According to DFT (PBE), tetragonal La2RuAlO6 in I4/m (+2.4% uniaxial strain along [001]) has a magnetization M of 0.10 μB/atom.
At the AM05 level, Mn2HgCd in Fm-3m shows a magnetization M of 0.00 μB/atom.
According to r2SCAN meta-GGA, hexagonal K6MnO4 in P63mc has a magnetization M of 0.45 μB/atom.
At the rev-vdW-DF2 level, tetragonal Fe2CoNi in P4/mmm (-2.25% uniaxial strain along [100]) shows a magnetization M of 1.69 μB/atom.
At the DFT (PBEsol) level, MnCd3SeTe3 in Amm2 (at 4 GPa) shows a magnetization M of 0.62 μB/atom.
At the AM05 level, tetragonal ordered Ni3Ga0.5Al0.5 in P4/mmm (at 4.5 GPa) shows a magnetization M of 0.14 μB/atom.
According to DFT (PBE), CoTaSi2 in Pnma has a magnetization M of 0.00 μB/atom.
At the DFT (PBEsol) level, a two-dimensional crystal of Fe2AsCl (-1.6% uniaxial strain along a shortest lattice vector) shows a magnetization M of 1.19 μB/atom.
According to PBEsol+U, tetragonal NaGdO2 in I41/amd has a magnetization M of 1.75 μB/atom.
According to DFT (PBE), rhombohedral CsNiP3O9 in R3 has a magnetization M of 0.14 μB/atom.
According to DFT (PBEsol), cubic NdNiO3 (remark: not the ground state) has a magnetization M of 0.00 μB/atom.
At the DFT (PBE) level, NaFe4Sb12 skutterudite shows a magnetization M of 0.17 μB/atom.
At the DFT (PBE) level, cubic Mn in Im-3m (at 9 GPa) (remark: doubtful) shows a magnetization M of 0.72 μB/atom.
At the PBE+U level, NaTiMn2F10 in Fdd2 shows a magnetization M of 0.64 μB/atom.
At the PBE+D3(BJ) level, rhombohedral GeCrTe3 in R-3 (-1% biaxial strain in the (0001) plane) shows a magnetization M of 0.60 μB/atom. In experiments on GeCrTe3 (R-3), the net moment is 0.6 μB/atom (roughly, at 2 K, by SQUID magnetometry, on a single crystal).
According to DFT (PBE), cubic MnRh2Lu in Fm-3m has a magnetization M of 1.10 μB/atom.